TiS3 (space group P21/m); r²SCAN; energy separation to the next conduction band at the CBM 0.57 eV; minimum VB1–VB2 splitting over states near the VBM 0.01 eV; mh* along the lightest direction 0.41 mₑ; highest hole effective mass in any crystal direction 17.26 mₑ; magnitude of the exchange splitting of the valence band edge 0.00 eV; VB1–VB2 splitting at the VBM 0.11 eV; vs experimental value: hole mass = 0.37 m_e (along a, nano-ARPES)
(230) Mg2InSbN4 surface (space group Pc); r2SCAN+rVV10 (remark: may be polar); E_surf 1.74 J m⁻²
LiSrSb (space group Pnma); r²SCAN (remark: another defect is cheaper); minimum site-exchange energy of two unlike atoms 1.56 eV
HfIrTe4 (space group Pmn21); r2SCAN+D4; crystal density 8.71 g cm⁻³; total density of states (TDOS) at EF 0.307 per eV per atom
GaMo3Te3 (space group P63/m); r2SCAN+rVV10; mean atomic volume 24.1 Å³/atom
(1-11) MoIn3Al8Sb12 surface (space group P1); r²SCAN; E_surf 0.65 J m⁻²
(11-20) LaAuZnP2 surface (space group P3m1); r²SCAN; E_surf 0.79 J m⁻²
(13-1) Zr15N16 surface (space group P-1); r²SCAN; work function 2.19 eV
Y5Ru2O12 (space group C2/m); HSE06, on the structure from r2SCAN, of the electrons alone, at long wavelengths; linear birefringence 0.695; real part of the refractive index 2.297
Mg3HgO4 (space group Pmn21); HSE06; formation energy from the elements -2.06 eV per atom
AuSn5Se4 (space group I4/mmm); r2SCAN+rVV10; total magnetic moment per atom 0.00 μB/atom
Zn2TiO4 (space group P4322); r2SCAN+rVV10; formation energy from the elements -2.40 eV per atom; vs experimental value: formation enthalpy = -1649.8 kJ/mol (tetragonal, 298 K)
Ti7Sn3O20 (space group Cmmm), Y substituting for Ti (Y_Ti); r2SCAN, against HSE06's band edges; acceptor charge transition level referenced to the VBM 0.20 eV; deepest defect energy level (above the VBM or below the CBM, whichever is closer) 0.20 eV
GaMoO3 (space group P21/m); r2SCAN+U+rVV10; rigidity modulus 51 GPa; Young's modulus 134 GPa
Mg2NiO3 (space group C2/m); r2SCAN+U+rVV10; K0 185 GPa
(010) Ti3CSe surface (space group Cmcm); RPBE; DFT-RPBE adsorption energy E_ads of H -0.96 eV
Cs2SnP2 (space group Ibam); HSE06; calculated band gap Eg 2.07 eV
Hg4SeS3 (space group Pmn21); HSE06; calculated smallest valence-to-conduction band separation at the same k-point 0.27 eV
(11-1) K2Ag2SnSe4 surface (space group P2/c); r2SCAN+rVV10; E_surf 0.38 J m⁻²
Zr4C3 (space group C2/m), dilute Sn solute; r²SCAN; ΔH_sol(Sn) 2.34 eV; enthalpy of solution of Sn at saturation 3.74 eV; change in supercell volume due to one Sn atom 23.2 Å3
Er6MnBi2 (space group P-62m); r²SCAN; mean atomic volume 27.8 Å³/atom
LaScSb (space group I4/mmm), pair: La Sc; PET-OMATPES, in a cluster expansion on structures that the potential relaxed and DFT didn't (remark: or higher); disordering temperature from a cluster expansion fitted to a machine-learning potential 4000 K; temperature at which the structure becomes fully disordered in a cluster expansion trained on machine-learning potential energies 4000 K
(10-10) Zr5ZnSb3 surface (space group P63/mcm); RPBE; DFT-RPBE adsorption energy E_ads of N -1.67 eV
chalcopyrite ZnSnAs2 (space group I-42d); r2SCAN+rVV10; crystal density 5.55 g cm⁻³; formation energy with respect to competing phases -98 meV per atom; cohesive energy Ec 3.07 eV per atom; vs experimental value: density = 5.53 g/cm³ (chalcopyrite, pycnometric)
LiAcN (space group P4/nmm); r²SCAN; crystal density 5.77 g cm⁻³; formation energy with respect to competing phases 242 meV per atom; cohesive energy Ec 3.94 eV per atom; total density of states (TDOS) at EF 0.39 per eV per atom
(112) LaZn3Ge surface (space group I4mm); r²SCAN (remark: on the Ge side of (112), N next to La, H to Ge and La); Ea(NH3(g) dissociative adsorption, r2SCAN) 0.30 eV; dissociation barrier of adsorbed NH3 (r2SCAN) 1.22 eV; r2SCAN TS energy for NH3 dissociation relative to the gas-phase molecule and clean surface 0.302 eV
chalcopyrite BeSnAs2 (space group I-42d); a fit to the RPA's screening (on r2SCAN's bands); inverse screening radius 1.21 Å⁻¹
InGaBi2 (space group I-42d); r²SCAN; calculated band gap Eg 0.00 eV
LiVMoO6 (space group Cm); r2SCAN+rVV10; mean atomic volume 11.4 Å³/atom
face-centered cubic platinum; r²SCAN; crystal density 21.18 g cm⁻³; formation energy with respect to competing phases 2 meV per atom; cohesive energy Ec 5.68 eV per atom; vs experimental value: density = 21450 kg/m³ (cubic, 293 K), cohesive energy = 565 kJ/mol (enthalpy of atomization)
TaFe2B2 (space group Pmc21), (120) surface; r²SCAN; work function 4.80 eV
NaSmO2 (space group I41/amd); HSE06 (remark: 4f levels left out); calculated smallest valence-to-conduction band separation at the same k-point 5.28 eV; bandgap calculated with spin–orbit coupling (SOC) 5.19 eV